Computed values

We ran M05 on In$_2$PbBr$_2$I$_2$ (C2/m, monoclinic) (+2.4% biaxial strain in (100), no Poisson relaxation) and found that its calculated electronic band gap is 3.08 eV.
We ran hybrid DFT (HSE06) on ZrTi$_2$Ni$_3$Si$_3$ (P3m1, trigonal) ((0001) biaxial strain, ε = +1.5%) and found that its calculated electronic band gap is 0.86 eV.
We ran DFT (r2SCAN) on AuPdIn (C2/m, monoclinic) and found that its calculated electronic band gap is 0.00 eV.
When SnMgSe$_2$ (P6$_3$mc, hexagonal) is calculated with sX-LDA, the calculated electronic band gap is 1.06 eV.
We ran HSE03 on BaPt2Cu4 (I4/mmm) and found that its calculated electronic band gap is 0.00 eV.
When PdFeOTe (P4/nmm) (-0.5% uniaxial strain along [110]) is calculated with hybrid DFT (HSE06) (remark: doubtful: it relaxed to a cell whose proportions differ from the given one's by over 8%), the calculated electronic band gap is 0.00 eV.
When ordered In$_{0.4}$Al$_{0.6}$P$_{0.8}$Sb$_{0.2}$ (R3m, rhombohedral) ((11-20) biaxial strain, ε = -1%) is calculated with DSH, the calculated electronic band gap is 1.25 eV.
We ran hybrid DFT (HSE06) on BaMnSO (P2$_1$/m, monoclinic) (+2% biaxial strain in (010), no Poisson relaxation) and found that its calculated electronic band gap is 3.20 eV.
In experiments on unstrained Cu2HgSnS4 (I-42m), the optical gap is 0.9 eV (at an unstated temperature). We ran hybrid DFT (HSE06) on Cu2HgSnS4 (I-42m) (+1% uniaxial strain along [110]) and found that its calculated electronic band gap is 0.70 eV.
We ran GW (G0W0 from PBEsol) on orthorhombic lanthanum yttriate ((001) biaxial strain, ε = +1.2%) and found that its calculated electronic band gap is 7.37 eV.
We ran HISS on W$_2$Rh$_3$Zn (P4/mmm, tetragonal) and found that its calculated electronic band gap is 0.00 eV.
When CS14 (R-3m) (at 6 GPa) is calculated with r2SCAN+D4, the calculated electronic band gap is 2.41 eV.
In experiments on Cu5Sn (phase not stated), the band gap is 0 eV (metallic, no gap). We ran hybrid DFT (HSE06) on Cu$_5$Sn (F-43m, cubic) and found that its calculated electronic band gap is 0.00 eV.
When PbBi$_2$SnO$_6$ (R3, rhombohedral) is calculated with B3PW91, the calculated electronic band gap is 3.75 eV.
When Mg$_3$Ir$_2$RhSn$_3$ (P-62m, hexagonal) is calculated with HSE12s+SOC, the calculated electronic band gap is 0.00 eV.
When Ta$_{10}$PdPt (C2/m, monoclinic) is calculated with rVV10, the calculated electronic band gap is 0.00 eV.
We ran GW (G0W0 from HSE06) on NaLi3B2F10 (C2/m) (+1% biaxial strain in the (001) plane, other dimensions held) and found that its calculated electronic band gap is 12.51 eV.
When Ta$_3$HfC$_4$ (Pmmm, orthorhombic) is calculated with DFT (LDA), the calculated electronic band gap is 0.00 eV.
When ordered MgTe$_{0.75}$Se$_{0.25}$ (Pmm2, orthorhombic) is calculated with PBE0, the calculated electronic band gap is 3.53 eV.
When WTiSi$_3$C$_5$ (P3m1, trigonal) (uniaxial strain ε = -1.6% along [11-20]) is calculated with PBEsol+SOC, the calculated electronic band gap is 0.00 eV.
We ran DFT (r2SCAN) on Ag$_2$TeI$_4$ (I4/m, tetragonal) and found that its calculated electronic band gap is 1.77 eV.
When ordered NaBr$_{0.5}$Cl$_{0.5}$ (Cmmm, orthorhombic) is calculated with DD-r2SCANH, the calculated electronic band gap is 8.13 eV.
When MoW3O12 (Pm) (+0.8% biaxial strain in the (001) plane) is calculated with DFT (r2SCAN) (remark: doubtful: two programs disagree under PBEsol), the calculated electronic band gap is 1.42 eV.
When In$_2$CdF$_4$ (I4/mmm, tetragonal) is calculated with hybrid DFT (HSE06), the calculated electronic band gap is 1.16 eV.